First-principles data

When Ga3AlPSb3 (Pmm2) is calculated with DFT-HSE06, the V/N is 26.6 A^3/atom. When Ir2Rh2Cu (Cm) is calculated with PET-OMAD-S (machine-learned potential), the V/N is 13.3 A^3/atom. When SnHg5Se5Te (P3m1) is calculated with DFT-r2SCAN (remark: doubtful), the V/N is 24.9 A^3/atom. We ran PET-OMat-S (machine-learned potential) on LaAgSb2 (P4/nmm) and found that its V/N is 26.8 A^3/atom. We ran DFT-r2SCAN on Cd2Zn3STe4 (R3m) and found that its V/N is 29.2 A^3/atom. We ran r2SCAN+D3(BJ) on Hf3S4Se2 (P3m1) and found that its V/N is 23.3 A^3/atom. We ran MACE-MPA-0 (machine-learned potential) on GdAlO3 (R-3c) and found that its V/N is 10.5 A^3/atom. When GdAlO3 (Pnma) is measured, the volume is 10.38 Å³/atom (295 K, diffraction). We ran DFT (LDA) on BaSr2CaSe4 (Cmmm) (+0.75% (010) biaxial strain) and found that its V/N is 29.3 A^3/atom. We ran DFT-r2SCAN on PdGa2 (I4/mcm) and found that its V/N is 16.4 A^3/atom. When V2Co3Al (P4/mmm) is calculated with HSE12s (remark: doubtful), the V/N is 12.7 A^3/atom. We ran DFT (LDA) on LaYGaIn (F-43m) and found that its V/N is 25.1 A^3/atom. When NbWMoSi6 (Fmm2) is calculated with DFT-r2SCAN, the V/N is 13.8 A^3/atom.